Computed values

| crystal | symmetry | case | theory | remark | result | experiment |
|---|---|---|---|---|---|---|
| ordered Si0.5Ge0.5 | Pmm2 | (001) in-plane biaxial strain of +1.5% | LDA | doubtful: the gap is so narrow that the bands may be inverted | me* 0.25 m_e | - |
| S7 Se1 Sn3 V1 | P3m1 | (0001) in-plane biaxial strain of -1% | rev-vdW-DF2 | - | net magnetic moment μ 0.09 μ_B/atom | - |
| beta1-divanadium hydride | - | (001) in-plane biaxial strain of +3% | PBE | - | mean atomic volume 10.0 Å3/atom | - |
| Ni3AgIn6 | P3m1 | -1.2% biaxial strain in the (11-20) plane | LAK | - | average DOS within approximately ±0.2 eV of the Fermi level 0.232 states/eV per atom | - |
| LaBiAl2O6 | R32 | -0.75% biaxial strain in the (0001) plane | CHGNet 0.3.0+D3(BJ) (machine-learned potential) | - | strain-induced change in total energy 1.191 meV per atom; half-trace of the in-plane stress tensor (compression negative) -2.160 GPa | - |
| Pd2 Si2 Th1 | I4/mmm | (001) in-plane biaxial strain of +2.4% | PBEsol | - | lowest zone-center optical phonon frequency (negative if imaginary) 89.03 cm⁻¹ | - |
| Mo2Al3 | I4/mmm | - | PET-MAD-S 1.6 (machine-learned potential) | - | incompressibility 142 GPa | - |
| Mg2VO4 | Fd-3m | spins ferromagnetic | revPBE | doubtful | spin polarisation of the electronic states near the Fermi level 100 % | - |
| GaAlAsSb | P3m1 | +2% biaxial strain in the (0001) plane, other dimensions held | PBEsol | - | average nearest-neighbor distance 2.545 Å; minimum first-shell distance around Al 2.555 Å; distance from aluminum to the furthest atom in its first coordination sphere 2.689 Å | - |
| Cd1 F1 Sb1 Sr1 | P4/nmm | - | LDA | - | directionally averaged hole effective mass (harmonic mean) 0.290 m_e | - |
| Nb1 O5 Sb1 | Cc | - | optB88-vdW | doubtful: it includes the strain energy of another functional's geometry | formation energy -2.24 eV/atom | - |
| fluorite-type Al2Cu | Fm-3m | (111) in-plane biaxial strain of +0.5% | PBEsol | - | mean atomic volume 15.8 Å3/atom | unstrained Al2Cu (I4/mcm): volume 14.96 Å³/atom (diffraction) |